First-principles data

CsSnI2Br [Pmmm, orthorhombic] by optB88-vdW (remark: without LO-TO splitting) → maximum zone-center phonon frequency (no LO-TO splitting) 111 cm-1
cubic inverse perovskite Ca3GeO, under 4 GPa by PBEsol → 589 nm reflectivity 37.11 %, index of refraction at 589 nm 3.288, absorption index k at 589 nm 1.589, index of refraction at 193 nm 1.096
ScHfN [P-6m2, hexagonal] by LAK → electronic density of states near the Fermi level (within about 0.2 eV) 0.356 states/eV per atom
CrCoPt2 [P4/mmm, tetragonal], (001) biaxial strain, ε = +4.5% by MGGAC → electronic density of states near the Fermi level (within about 0.2 eV) 1.130 states/eV per atom, degree of spin polarisation around EF -26.16 %, largest atomic spin magnetic moment 3.190 μ_B
MoO3 (molybdenum trioxide) [Cmcm, orthorhombic], uniaxial strain ∥ [100]: +2% by GW (G0W0 from r²SCAN) → theoretical electronic band gap 0.67 eV [observed: unstrained MoO3 (α): band gap = 3.0 eV (approximate, reported values vary from 2.7 to 3.2 eV)]
Fe5Ge2 [C2/m], spins ferromagnetic by PBEsol → volume 11.8 Å^3/atom
MnPb4 [Fmmm, orthorhombic] by PBEsol+DMFT (remark: not the ground state) → largest screened d-shell local moment in the paramagnetic phase 3.522 μ_B, largest equal-time local magnetic moment of any d shell 3.657 μ_B
MgPb4S5 [R-3m, rhombohedral] by LDA (remark: doubtful: the gap is so narrow that the bands may be inverted) → hole eff. mass (directional harmonic avg.) 0.167 m_e
W3TiS8 [P-6m2, hexagonal] by rev-vdW-DF2 → volume 18.2 Å^3/atom
hexagonal calcium hydride, relaxed from Cmcm by SevenNet-l3i5 (machine-learned potential) → energy difference ΔE with respect to the P63/mmc phase 0.00 meV atom⁻¹
PbTaNO2 [P4/mmm], on the lattice of BaTaNO2 by LDA → theoretical electronic band gap 0.43 eV
TiTaSTe3 [P3m1, trigonal] by PET-OMAD-S (machine-learned potential) (remark: doubtful: it includes the strain energy of another functional's geometry) → ΔEf -0.68 eV per atom
Na3LiAl4C4 [P-6m2, hexagonal] by MS2 → volume 14.8 Å^3/atom
Co3P2O8 [P-1, triclinic] by PBEsol → Voigt–Reuss–Hill shear modulus 33.39 GPa, E_VRH 88.89 GPa, largest atomic spin magnetic moment 2.553 μ_B, Hill-averaged Poisson ratio 0.331, polycrystalline longitudinal elastic wave velocity vl 5.594 km/s, transverse wave speed cT in a polycrystalline solid 2.812 km/s [observed: Co3P2O8 (P21/c): ordered moment = 3.49 μB (single crystal, for Co, 4.2 K, single-crystal neutron diffraction)]
AlB3As4 [R3m, rhombohedral], uniaxial strain ∥ [1-100]: +3% by PBEsol → theoretical electronic band gap 0.00 eV
TaCu3Al2 [P63/mmc] by HSE06 → ΔEf -0.15 eV per atom
EuSe2 (europium diselenide) [P4/nmm, tetragonal], lattice fixed to that of LaSe2 by WC → electronic density of states near the Fermi level (within about 0.2 eV) 1.647 states/eV per atom, degree of spin polarisation around EF 85.74 %, largest atomic spin magnetic moment 6.502 μ_B
CH6N4O4 [P21/c, monoclinic], under 2 GPa by r²SCAN+D4 (remark: doubtful) → me* 4.58 m_e
Ga7N2P3As2 [R3m, rhombohedral] by PET-OMAD-S (machine-learned potential) → Voigt–Reuss–Hill shear modulus 42.93 GPa, E_VRH 110.5 GPa, single-crystal elastic constant C11 142.6 GPa, single-crystal elastic constant C12 60.26 GPa, single-crystal elastic constant C13 47.04 GPa, single-crystal elastic constant C33 186.4 GPa
SrY2S3 [P-3m1, trigonal], P3m1 ordering, 17% unlike pairs by MACE-MPA-0 (machine-learned potential) → ΔEf -2.03 eV per atom
NbW2Se6 [Cm] by r²SCAN+rVV10 → cell length a 13.01 Å, unit-cell parameter b 3.361 Å, c-axis lattice parameter 10.10 Å, density ρ 8.204 g/cm3, mean nearest-neighbor separation 2.539 Å, lattice angle β of the conventional cell 121.1 °
Hf4CoGa [P4/mcc, tetragonal] by r2SCAN → electronic density of states near the Fermi level (within about 0.4 eV) 1.073 states/eV per atom
GaYB6N8 [Pmm2, orthorhombic], under 1 GPa by r²SCAN+rVV10 → volume 9.8 Å^3/atom
ZrTeS2 [Pm, monoclinic], +3% biaxial (001) strain at constant perpendicular cell length by rev-vdW-DF2 → electronic density of states near the Fermi level (within about 0.2 eV) 0.120 states/eV per atom, E_strained − E_unstrained 12.93 meV atom⁻¹, average in-plane stress (tensile positive) 2.235 GPa